Ba3Bi2TeO9 (space group P-3c1, #165) by HSE06 hybrid DFT => a 6.196 Å, lattice parameter c 14.834 Å [observed: a = 6.183, c = 14.864 Å (diffraction)]
double perovskite Sr2YTaO6 by BLYP => mean atomic volume 14.8 Å³/atom [observed: volume = 14.04 Å³/atom (293 K, diffraction)]
K2Au2SnS4 (space group P-1, #2) by vdW-DF-cx => formation enthalpy -0.68 eV atom⁻¹
MoBr3 (space group Pmmn, #59) by DFT (PBEsol) (remark: in its own antiferromagnetic order) => magnetic moment per atom 0.00 μB per atom
K (space group Im-3m, #229) by HSE06+D3 => c33 5.0 GPa, c44 3.3 GPa, c66 3.3 GPa [observed: C44 = 1.88 GPa (cubic, single crystal, 295 K)]
BaMn2As2 (space group I4/mmm, #139) by rev-vdW-DF2 => formation enthalpy -0.68 eV atom⁻¹
wurtzite-stannite Cu2CdSiS4 by PBE+D3 => calculated VBM–CBM gap 1.12 eV [observed: band gap = 2.45 eV (wurtz-stannite, 300 K, indirect)]
beta-FeB (space group Pnma) by MS2 => isotropic shear modulus 177 GPa, isotropic Young's modulus 433 GPa, Poisson's ratio of a randomly oriented polycrystal 0.223, c11 412 GPa, c12 204 GPa, c13 121 GPa [observed: Young's modulus = 600 GPa (orthorhombic), Poisson's ratio = 0.15]
spinel CuRh2S4 by vdW-DF3-opt2 => magnetic moment per atom 0.00 μB per atom
delafossite AgGaO2 (space group R-3m, #166) by vdW-DF-cx => formation enthalpy -1.32 eV atom⁻¹
In(OH)3 (space group R-3, #148) by BEEF-vdW => formation enthalpy -1.20 eV atom⁻¹ [observed: In(OH)3 (Im-3): formation enthalpy = -895 kJ/mol, or -1.33 eV/atom (298 K)]
CsLaP4O12 (space group P21) by r2SCANh => calculated minimum direct band gap 7.00 eV